Calculated properties

* MgTi2N3 [Immm]: DFT-r2SCAN ΔE_f -1.7 eV per atom
* Ba3Al2O6 [P21/c], without spin polarization: DFT-r2SCAN ΔE_f -3.1 eV per atom [measured: Ba3Al2O6 (Pa-3): formation enthalpy = -3508.3 kJ/mol, or -3.3056 eV/atom (298 K)]
* Ti3PtN [Cmcm]: r2SCAN+rVV10 ΔE_f -1.3 eV per atom
* LaYPd4 [Cmcm]: DFT-r2SCAN ΔE_f -0.9 eV per atom
* zeta-Fe2N-type ditungsten carbide: DFT-r2SCAN ΔE_f 0.0 eV per atom [measured: W2C (phase not stated): formation enthalpy = -6.3 kcal/mol (298 K, combustion calorimetry)]
* rock-salt lead selenide [Fm-3m], without spin polarization: rev-vdW-DF2 ΔE_f -0.6 eV per atom [measured: PbSe (clausthalite, Fm-3m): formation enthalpy = -100 kJ/mol (298.15 K)]
* LuRhO3 perovskite: DFT-HSE06 ΔE_f -2.3 eV per atom [measured: formation enthalpy = -1180 kJ/mol (at 298 K, by a solid-electrolyte electrochemical cell)]
* InZr2Se4 [P2/m]: DFT-r2SCAN ΔE_f -1.3 eV per atom
* Sn3Se3S [P21/m]: DFT-r2SCAN ΔE_f -0.4 eV per atom
* Sr4Zn3Ge [Pmm2]: DFT-r2SCAN ΔE_f -0.3 eV per atom
* SrGaTaO5 [C2/c]: DFT-r2SCAN ΔE_f -2.9 eV per atom
* orthorhombic Ba2SiO4 [Pnma]: DFT-r2SCAN ΔE_f -3.3 eV per atom [measured: formation enthalpy = -2287.8 kJ/mol (298 K)]